tetragonal H$_4$NI in No. 129 by SevenNet-l3i5+D3(BJ) (machine-learned potential) → volume 12.9 Å^3/atom
RbCsPtC2 in P3m1 by r²SCAN → volume 28.0 Å^3/atom
tetragonal ZrGaAl$_2$ in No. 139 by r2SCAN-L → volume 17.4 Å^3/atom
LaNi2Al3 in P6/mmm by HSE → volume 16.8 Å^3/atom; vs experiment: LaNi2Al3 (Cmcm): volume 17.06 Å³/atom (diffraction)
hexagonal Sr$_2$NiCuSb$_2$ in No. 187 by HISS+SOC → volume 25.7 Å^3/atom
trigonal K$_3$LuBi$_2$O$_8$ in No. 164 by r2SCAN+D3(BJ)-ATM → volume 17.5 Å^3/atom
BaAgP in Cmcm by r²SCAN → volume 26.2 Å^3/atom; vs experiment: BaAgP (P63/mmc): volume 25.76 Å³/atom (diffraction)
RbF2 in I4/mmm, +3% uniaxial strain along [100] by r2SCAN+D4 → volume 18.7 Å^3/atom
tetragonal CuAlTe$_2$ in No. 115 by PET-OMAD-S (machine-learned potential) → volume 27.0 Å^3/atom
Na3Ba3P2Sb in P-62m by MACE-MPA-0 (machine-learned potential) → volume 30.7 Å^3/atom
monoclinic Nb$_5$Hf in No. 12 by r²SCAN → volume 18.7 Å^3/atom
trigonal MgLaCuP$_2$ in No. 156, -2.4% isotropic strain within the (11$\bar{2}$0) plane by r²SCAN → volume 20.0 Å^3/atom
triclinic Ta$_2$W$_2$Ti in No. 2 by r²SCAN → volume 16.8 Å^3/atom
tetragonal ordered Cd$_{0.5}$Hg$_{0.5}$S in No. 115, at 8 GPa by Stillinger-Weber (force field) → volume 22.5 Å^3/atom
D019 WIr3 in P63/mmc by r2SCAN+SOC → volume 14.4 Å^3/atom; vs experiment: volume 14.35 Å³/atom (diffraction)
w-BN in P63mc, +2.4% uniaxial strain along [11-20] by r²SCAN → volume 6.0 Å^3/atom; vs experiment: unstrained BN (F-43m): volume 5.91 Å³/atom (diffraction)